DFT results

When GaBr$_2$I (space group #12) is calculated with r2SCAN, the calculated smallest direct gap is 3.186 eV.

We ran HSE06 on scheelite-type WBaO$_4$ (space group #88) (strained +6.75% in shear between [001] and [110]) and found that its calculated smallest direct gap is 6.366 eV, its energy relative to the unstrained cell is 6.467 meV/atom and its shear stress is 1.813 GPa.

When C (space group Ia-3) is calculated with GW (G₀W₀@PBE), the calculated smallest direct gap is 3.693 eV. Experiment gives C (diamond) a smallest direct gap of 7.3 eV (E0' transition).

We ran r2SCAN on SbNO (space group #24) (-3% axial strain in the [001] direction) and found that its calculated smallest direct gap is 1.873 eV.

When Ba3In2O6 (space group I4/mmm) (-1.6% biaxial strain in the (001) plane) is calculated with WC, the calculated smallest direct gap is 1.605 eV.

We ran LDA on monoclinic Al$_2$SrO$_4$ (biaxially strained by -1% in the (100) plane) and found that its calculated smallest direct gap is 4.293 eV. When unstrained Al2SrO4 (P21) is measured, the optical gap is 6.5 eV (onset of fundamental absorption in VUV spectra).

When AuScP$_2$Se$_6$ (space group #163) is calculated with Hartree-Fock, the calculated smallest direct gap is 8.624 eV.

When HgCdMg$_3$SeTe$_4$ (space group #8) is calculated with DD-RSH-CAM, the calculated smallest direct gap is 2.323 eV.

We ran HSE06 on AlLi$_2$H$_5$ (space group #123) and found that its calculated smallest direct gap is 3.123 eV and its hole mass (harmonic mean over directions) is 0.759 m_e.

When epsilon-Bi$_2$O$_3$ (space group #56) (+1% axial strain in the [100] direction) is calculated with GW (G₀W₀@r²SCAN), the calculated smallest direct gap is 3.266 eV and the median energy of the optical transitions is 7.063 eV. Experimentally, unstrained Bi2O3 (β, tetragonal, P-421c) has a band gap of 2.58 eV.

When C$_{15}$H$_{30}$InN$_3$O$_3$S$_3$ (space group #2) is calculated with r²SCAN+D3(BJ), the calculated smallest direct gap is 4.049 eV.

We ran evGW0@r²SCAN on Sc$_3$LaAs$_4$Se$_4$ (space group #6) (biaxially strained by +0.75% in the (010) plane) and found that its calculated smallest direct gap is 0.952 eV.